DFT results

DFT (PBEsol) run on Co2Al3 in R-3m finished: volume = 12.8 Å³/atom
DFT (PBEsol) run on Ba₂SnPbO₆ in P4/mmm (remark: doubtful) finished: density of states within about 0.2 eV of the Fermi level = 0.050 states/eV per atom
DFT (PBE) run on HfMoO5 in Pmn21, +2.4% uniaxial strain along [010], other dimensions held finished: mean electron mass = 1.21 m_e
PET-OMat-S (machine-learned potential) run on TaVIr₂ in P4/mmm finished: energy of formation = -0.55 eV/atom
DFT (r2SCAN) run on Sn₄S₃Se₄Te in P3m1 (remark: doubtful: it includes the strain energy of another functional's geometry) finished: energy of formation = -0.11 eV/atom
DFT (PBEsol) run on AgCu₂Au in P3m1, (101̄0) plane strained biaxially by +1.2% (remark: doubtful) finished: strain normal to the (10-10) plane = -1.149 %
DFT (PBEsol) run on W₃S₄Se₂, sheet, uniaxial strain of +3% parallel to the shortest primitive vector, no Poisson relaxation (remark: doubtful) finished: electron affinity = 3.68 eV
mBJ run on RbO₄Cl in F4̄3m, (001) plane strained biaxially by +2.4% finished: calculated band gap = 8.96 eV
PBE+D3(BJ) run on Ge4S5Se3 in P3m1, on the lattice of Sn4S5Se3 (remark: doubtful: the gap is so narrow that the bands may be crossed or inverted) finished: calculated band gap = 0.03 eV
DFT (PBE) run on GaBAsSb in R3m, at p = 1 GPa finished: volume = 20.0 Å³/atom
DFT (r2SCAN) run on Ir₂Pt₂GeSi₃ in Pm, (001) plane strained biaxially by -1% finished: longest distance from Ir to its first shell of neighbours = 3.092 Å, strain normal to the (001) plane = 0.883 %
DFT (PBEsol) run on lithium zinc phosphide (LiZnP) in F4̄3m finished: lowest optical phonon at the zone centre (negative if imaginary) = 235.6 cm⁻¹, mean electronic relative permittivity = 9.991, long-wavelength refractive index (mean over directions) = 3.161, birefringence (extraordinary less ordinary index) = 0.000
DFT (r2SCAN) run on lithium sulfide (Li₂S) in Pn3̄m finished: mean electron mass = 0.43 m_e
DFT (LDA) run on GaAlNP in P3m1, (0001) plane strained biaxially by -1% finished: strain normal to the (0001) plane = 0.606 %
DFT (PBEsol) run on Fe₂Co₃Ni₃ in Pmmm, uniaxial [100] strain of +2.4% finished: net moment = 1.50 μB/atom
DFT (PBEsol) run on SrCd2PAs in P4mm (remark: doubtful) finished: hole mass (harmonic mean over directions) = 0.383 m_e
LDA (VWN) run on LaAl₄ in I4/mmm finished: density of states within about 0.2 eV of the Fermi level = 0.498 states/eV per atom
PET-OMAD-S (machine-learned potential) run on Mg₃SnSi₂N₆ in P31m finished: volume = 11.8 Å³/atom
HSE06@PBE run on ordered CdS₀.₇₅Se₀.₂₅ in P4̄3m, uniaxial [110] strain of -1% finished: calculated smallest direct gap = 1.664 eV
DFT (PBEsol) run on ZnFe2Se4 in Fd-3m, spins alternating (001) planes finished: net moment = 0.03 μB/atom
DFT (r2SCAN) run on CdBe2Ge2 in P4/nmm finished: energy of formation = 0.30 eV/atom
MACE-MPA-0 (machine-learned potential) run on Pt₂NI in P4̄m2 (remark: without LO-TO splitting) finished: top optical phonon = 367 cm-1
DFT (PBE) run on SnTiReTe₆ in Cm finished: energy of formation = -0.23 eV/atom
PBE+D3 run on ordered AlP₀.₅As₀.₅ in P3m1, (112̄0) plane strained biaxially by -3% finished: calculated band gap = 1.08 eV
DFT (r2SCAN) run on orthorhombic platinum silicide in Pnma, (001) plane strained biaxially by -1.2% finished: lattice constant a = 5.554 Å, lattice constant b = 3.570 Å, lattice constant c = 6.013 Å, density = 12.43 g/cm³, mean distance to the nearest neighbour = 2.415 Å, shortest distance from Pt to its first shell of neighbours = 2.415 Å; vs measured: PtSi (Pnma): a = 5.577, b = 3.587, c = 5.916 Å (diffraction, on the paper's own axes); unstrained PtSi (MnP type, Pnma): density 12.394 g/cm³ (X-ray density)
MACE-MPA-0 (machine-learned potential) run on RhAl2 in Fm-3m finished: volume = 16.8 Å³/atom
DFT (PBE) run on InAl₂Sb₃ in I4̄m2 (remark: without LO-TO splitting) finished: top optical phonon = 317 cm-1
DFT (LDA) run on titanium orthosilicate (TiSiO₄) in P6̄m2 finished: energy of formation = -3.15 eV/atom
DFT (PBE) run on ordered Mg₀.₆Zn₀.₄O in R3̄m, at p = 8 GPa finished: change in volume = -4.504 %
GW (G₀W₀@PBE) run on ordered Ga₀.₅Al₀.₅N in P3m1 finished: calculated band gap = 4.10 eV
AM05 run on α-zirconium in P6₃/mmc finished: volume = 22.5 Å³/atom; vs measured: volume 23.28 Å³/atom (diffraction)
DFT (PBE) run on Li₂PbSn in P4/mmm, uniaxial [110] strain of +3% finished: mean transverse strain = -0.647 %